Simulation summary

Task: estimate the HSE06 result for GaAlSb2 (I-42d) (temperature: 300).
Answer: κL,c (300 K, BTE, HSE06) 43.28 W/(m·K)

Q: What does HSE06 give for monoclinic Lu₂MoO₆ (P2/c) (temperature: 300)?
A: The κL,c (300 K, BTE, HSE06) is 3.49 W/(m·K).

Task: estimate the HSE06 result for orthorhombic Zn₂Ge₅N₈ (Pmn2₁) (temperature: 300).
Answer: κL,c (300 K, BTE, HSE06) 79.24 W/(m·K)

Task: estimate the HSE06+D3 result for 2H-WS₂ (temperature: 300).
Answer: κL,c (300 K, BTE, HSE06) 7.97 W/(m·K)
In the lab, it shows a thermal conductivity of 1.7 W/(m K) (along c, 295 K).

Q: What does HSE06 give for trigonal CaBeO₂ (P3₁21) (temperature: 300)?
A: The κL,c (300 K, BTE, HSE06) is 10.15 W/(m·K).

Q: What does HSE06 give for kyanite (Al₂SiO₅) (P1̄) (temperature: 300)?
A: The κL,c (300 K, BTE, HSE06) is 23.04 W/(m·K).
In the lab, it shows a thermal conductivity of 14.2 W/(m K) (kyanite, polycrystal, 298 K).

Task: estimate the HSE06 result for AcHO (F-43m) (temperature: 300).
Answer: κL,c (300 K, BTE, HSE06) 20.47 W/(m·K)

Task: estimate the HSE06 result for orthorhombic MgBe₂O₃ (Imm2) (temperature: 300).
Answer: κL,c (300 K, BTE, HSE06) 39.31 W/(m·K)

Q: What does HSE06 give for rhombohedral ZnAlAsSe (R3m) (temperature: 300, grain: 20)?
A: The κL,c (300 K, BTE, HSE06) is 16.11 W/(m·K).

Task: estimate the HSE06 result for orthorhombic Lu₂CrTh₃O₁₂ (Cmme) (temperature: 300).
Answer: κL,c (300 K, BTE, HSE06) 2.61 W/(m·K)

Q: What does HSE06 give for monoclinic Al₂GeO₅ (C2/c) (temperature: 300)?
A: The κL,c (300 K, BTE, HSE06) is 15.94 W/(m·K).

Task: estimate the HSE06 result for CsSiAsTe (P63mc) (temperature: 300).
Answer: κL,c (300 K, BTE, HSE06) 1.67 W/(m·K)

Task: estimate the HSE06 result for wurtzite CdS (P63mc) (temperature: 300).
Answer: κL,c (300 K, BTE, HSE06) 17.76 W/(m·K)
Experimentally, it has a thermal conductivity of 0.2 W/(cm K) (wurtzite, along c).

Q: What does HSE06 give for monoclinic BaSiO₃ (C2/c) (temperature: 300)?
A: The κL,c (300 K, BTE, HSE06) is 2.46 W/(m·K).

Q: What does HSE06 give for orthorhombic Zn₂AsN₃ (Imm2) (temperature: 300)?
A: The κL,c (300 K, BTE, HSE06) is 37.89 W/(m·K).

Task: estimate the HSE06 result for monoclinic K₅CuO₂(O₂) (Cc) (temperature: 300).
Answer: κL,c (300 K, BTE, HSE06) 0.87 W/(m·K)

Task: estimate the HSE06 result for wurtzite BN (temperature: 300, grain: 20).
Answer: κL,c (300 K, BTE, HSE06) 726.34 W/(m·K)
In experiments on BN (hexagonal, P63/mmc), the thermal conductivity is 1.7 W/(m K) (polycrystal, along c, 298 K, pyrolytic BN, textured).

Q: What does HSE06+D3 give for rhombohedral AlSiS₃ (R3̄) (temperature: 300)?
A: The κL,c (300 K, BTE, HSE06) is 4.08 W/(m·K).

Task: estimate the HSE06 result for hexagonal LiIrMo₃O₈ (P6₃mc) (temperature: 300).
Answer: κL,c (300 K, BTE, HSE06) 23.68 W/(m·K)

Task: estimate the HSE06 result for orthorhombic Zn₅Ga₁₂O₂N₁₄ (Imm2) (temperature: 300).
Answer: κL,c (300 K, BTE, HSE06) 51.42 W/(m·K)

Task: estimate the HSE06 result for tetragonal Li₅AgTa₂Te₈ (I4̄m2) (temperature: 300).
Answer: κL,c (300 K, BTE, HSE06) 1.17 W/(m·K)

Task: estimate the HSE06 result for tetragonal HgIn₂SnP₄ (I4̄2m) (temperature: 300, grain: 50).
Answer: κL,c (300 K, BTE, HSE06) 8.51 W/(m·K) and bulk-normalised phonon thermal conductivity κph/κph,bulk at grain size d = 50 nm and T = 300 K (HSE06) 36 %

Q: What does HSE06 give for CdGeAsP (I212121) (temperature: 300)?
A: The κL,c (300 K, BTE, HSE06) is 8.80 W/(m·K).

Q: What does HSE06 give for Bi2Ti4O11 (C2/c) (temperature: 300)?
A: The κL,c (300 K, BTE, HSE06) is 2.33 W/(m·K).

Task: estimate the HSE06 result for tetragonal PaBO₄ (I4₁/amd) (temperature: 300).
Answer: κL,c (300 K, BTE, HSE06) 14.48 W/(m·K)

Q: What does HSE06 give for hexagonal RbScO₂ (P6₃/mmc) (temperature: 300)?
A: The κL,c (300 K, BTE, HSE06) is 6.66 W/(m·K).

Q: What does HSE06 give for orthorhombic Pb₄Sn₂Sb₂O₁₃ (C222₁) (temperature: 300)?
A: The κL,c (300 K, BTE, HSE06) is 1.07 W/(m·K).

Q: What does HSE06 give for cubic CdRh₂Se₄ (Fd3̄m) (temperature: 300, grain: 50)?
A: The κL,c (300 K, BTE, HSE06) is 12.50 W/(m·K) and the bulk-normalised phonon thermal conductivity κph/κph,bulk at grain size d = 50 nm and T = 300 K (HSE06) is 31 %.

Task: estimate the HSE06 result for tetragonal BeZn₂GeP₂Se₂ (P4̄m2) (temperature: 300).
Answer: κL,c (300 K, BTE, HSE06) 19.06 W/(m·K)

Task: estimate the HSE06 result for YScO3 (P63cm) (temperature: 300).
Answer: κL,c (300 K, BTE, HSE06) 10.44 W/(m·K)
When YScO3 (cubic sesquioxide, Ia-3) is measured, the thermal conductivity is 4.1 W/(m K) (single crystal, undoped).

Q: What does HSE06 give for orthorhombic LiBO₂ (Pna2₁) (temperature: 300)?
A: The κL,c (300 K, BTE, HSE06) is 38.66 W/(m·K).

Task: estimate the HSE06 result for 4H-ZnS (P63mc) (temperature: 300).
Answer: κL,c (300 K, BTE, HSE06) 29.26 W/(m·K)
In experiments on ZnS (F-43m), the thermal conductivity is 27.2 W/(m K) (298 K, multispectral-grade CVD).